Calculated properties

Na2Ti5O8N2 in Cm | DFT-HSE06 | theoretical VBM–CBM gap: 3.27 eV
Y2GeI2 in R-3m | r2SCAN+D4 | theoretical VBM–CBM gap: 0.42 eV
BeSiF6 in Fm-3m, start: r²SCAN | GW (G₀W₀@r2SCAN) | theoretical VBM–CBM gap: 13.67 eV
Na2GeOS2 in No. 36 | DD-r2SCANH with spin-orbit coupling | theoretical VBM–CBM gap: 5.01 eV
NaGaS2 in I-42d | r2SCAN+rVV10 | theoretical VBM–CBM gap: 3.24 eV
NaRh2O4 in Fd-3m | DFT-r2SCAN | theoretical VBM–CBM gap: 0.00 eV
CsLi3Hg2S4 in No. 119 | DFT-HSE06 | theoretical VBM–CBM gap: 2.28 eV
POI2Br in P-1 | DFT-HSE06 | theoretical VBM–CBM gap: 3.11 eV
CsInF3 in No. 225 | DD-r2SCANH with spin-orbit coupling | theoretical VBM–CBM gap: 5.70 eV
Na2TiN2 in No. 72 | HSEsol | theoretical VBM–CBM gap: 2.88 eV
BiAl(BO3)2 in No. 148 | DD-r2SCANH with spin-orbit coupling | theoretical VBM–CBM gap: 5.54 eV
Li3Sb in Fm-3m | DFT-PBE | theoretical VBM–CBM gap: 0.71 eV [measured: band gap = 1.25 eV (β)]
Se4S4 (selenium monosulfide) in No. 13 | G0W0 with spin-orbit coupling | theoretical VBM–CBM gap: 2.88 eV
orthorhombic cesium tin bromide | DFT-HSE06 | theoretical VBM–CBM gap: 1.19 eV
CsMn2F6 in Imma | r2SCAN+U | theoretical VBM–CBM gap: 0.25 eV
CaHgO2 in No. 166 | an optimally tuned hybrid with spin-orbit coupling | theoretical VBM–CBM gap: 4.46 eV
Pb2Cl3F in No. 42 | DFT-HSE06 | theoretical VBM–CBM gap: 4.35 eV
RbTl4Cl5 in Pmn21 | r2SCAN+rVV10 | theoretical VBM–CBM gap: 2.42 eV
Li2BeP4O12 in P-4 | DFT-HSE06 | theoretical VBM–CBM gap: 7.79 eV
CuCr2Se3Cl in R-3m | DFT-r2SCAN | theoretical VBM–CBM gap: 0.08 eV
AgCu3I4 in No. 215 | r2SCAN+rVV10 | theoretical VBM–CBM gap: 1.82 eV
Bi2MgTiO6 (bismuth magnesium titanate) in No. 146 | DFT-HSE06 | theoretical VBM–CBM gap: 4.01 eV
Fe11Co3Au2 in No. 221 | DFT-r2SCAN | theoretical VBM–CBM gap: 0.00 eV
Rb7CuF9 in No. 12 | DFT-r2SCAN | theoretical VBM–CBM gap: 2.35 eV
LiFeO2 in P41212 | r2SCAN+U | theoretical VBM–CBM gap: 3.49 eV
GaAlTe2 in No. 8 | DFT-HSE06 | theoretical VBM–CBM gap: 1.80 eV
Ra2BiTaO6 in R-3m | DFT-HSE06 | theoretical VBM–CBM gap: 2.89 eV
TcRhGeAs in Pmc21 | DFT-PBEsol | theoretical VBM–CBM gap: 0.00 eV
UHg2Zn2 in I4/mmm | DFT-PBE | theoretical VBM–CBM gap: 0.00 eV
AgAu3S2 in No. 166 | DFT-HSE06 | theoretical VBM–CBM gap: 2.45 eV
KBiHf2O6 in Pmc21 | DFT-PBE | theoretical VBM–CBM gap: 3.69 eV
marcasite-type ruthenium ditelluride | DFT-HSE06 | theoretical VBM–CBM gap: 1.09 eV [measured: RuTe2 (Pa-3): band gap = 0.39 eV (single crystal, optical absorption)]